First-principles data

Formula & Symmetry & Case & Method & Remark & Result & expt. \\
\hline
matlockite-type BaFBr & P4/nmm & neutral vacancy on the barium sublattice (VBa), 24-atom cell & PBEsol & doubtful & cell spin magnetic moment 0.051 Bohr magnetons & - \\
Bi2Sb4Te9 & P1 & neutral vacancy on the bismuth sublattice (VBi) (site 2 of 2), 30-atom cell, from the pure elements & r²SCAN+D3(BJ) & - & formation energy 2.0 eV & - \\
TaWS2Se2 & P-6m2 & antimony substituting for selenium (SbSe), 1 in 8 & rev-vdW-DF2 & doubtful & density of states within about 0.4 eV of the Fermi energy 0.491 states/eV per atom & - \\
CdSnO3 & C2/m & - & PBE & - & mean atomic volume 14 A^3/atom & - \\
CuS2(001) surface & Pa-3 & 5.8 Å film & PBE & - & computed band gap Eg 0.0 eV & bulk CuS2 (Pa-3): band gap = 0 eV (a metal, no gap) \\
ordered Mg0.5Zn0.5Sn0.75Ge0.25O3 & R3 & - & PBE & - & formation enthalpy -1.8 eV per atom & - \\
LaLuO3 & - & (11-20)-oriented slab, about 8 Å thick (on the ordered crystal's own axes) & HSE06@PBE & - & computed band gap Eg 4.3 eV & - \\
ordered Hf0.5Ti0.5Si2(110) surface & F222 & 8.5 Å film & rev-vdW-DF2 & - & density of states within about 0.2 eV of the Fermi energy 0.614 states/eV per atom & - \\
ordered Ga0.75Al0.25P0.5As0.5(010) surface & Cm & 3.9 Å film & r2SCAN & - & ionisation energy 5.7 eV & - \\
Ge2Sb2Se2Te3 & Cm & - & PBE & - & formation enthalpy -0.1 eV per atom & - \\
SnGeO4 & I41md & (110) surface, 9.4 Å film & r2SCAN & - & ionisation energy 8.4 eV & - \\
Ga2CO & R3m & - & MACE-MPA-0 (machine-learned potential) & - & softest optical mode frequency at q = 0 (negative if unstable) 102.2 cm^-1 & - \\
SrCu2O3 & Cmmm & neutral O vacancy (6-fold site), 36-atom cell, from the pure elements & PBEsol & - & formation energy 3.2 eV & - \\
ordered In0.5Ga0.5AlSe3 & R3 & - & PET-OMAD-S (machine-learned potential) & - & incompressibility 73 GPa & - \\
NbMoS4 & Cm & 2D slab, 2 layers & vdW-DF-C09 & - & density of states within about 0.2 eV of the Fermi energy 0.504 states/eV per atom & - \\
AlTaTe4 & P2/m & sheet, 1 layer & r2SCAN & doubtful: the k-mesh, or the interpolation on it, may be too coarse & density of states within about 0.2 eV of the Fermi energy 0.214 states/eV per atom & - \\
ZnSnPAs(11-20) surface & R3m & 4.1 Å film & PBEsol & - & ionisation energy 5.4 eV & - \\
ordered SnS0.25Se1.75 & P3m1 & - & PBE+D3(BJ) & - & a 3.819 angstrom; unit-cell parameter c 23.91 angstrom & - \\
Na2BaSi4 & Ima2 & calcium substituting for sodium (CaNa) (13-fold site), 1 in 8 & PBE & doubtful & cell spin magnetic moment 0.098 Bohr magnetons; highest spin moment of any atom 0.004 Bohr magnetons & - \\
ordered Sn0.25Si0.25Ge0.5 & Cm & - & PET-OMAD-S (machine-learned potential) & - & polycrystalline transverse sound velocity 2.298 km s⁻¹; Debye temperature from elastic constants 257.9 K & - \\
wurtzite BeSe & P63mc & (11-20) surface, 3.7 Å film & HSE03 & - & computed band gap Eg 4.6 eV & bulk BeSe (F-43m): band gap = 4.2 eV \\
C & - & substitutional phosphorus (PC) in a sheet, 1 in 32 & HSE06 & - & ionisation energy 4.9 eV & - \\
YTaO4 & I-4m2 & (100) surface, 8.0 Å film & PBEsol & - & CBM depth below vacuum 3.1 eV & - \\
Mg3P2 & Pn-3m & (111) surface, 7.0 Å film & r2SCAN & - & mean NN distance 2.505 angstrom; extent of the slab's atomic coordinates along the surface normal 4.615 angstrom; shortest interatomic contact 2.447 angstrom & - \\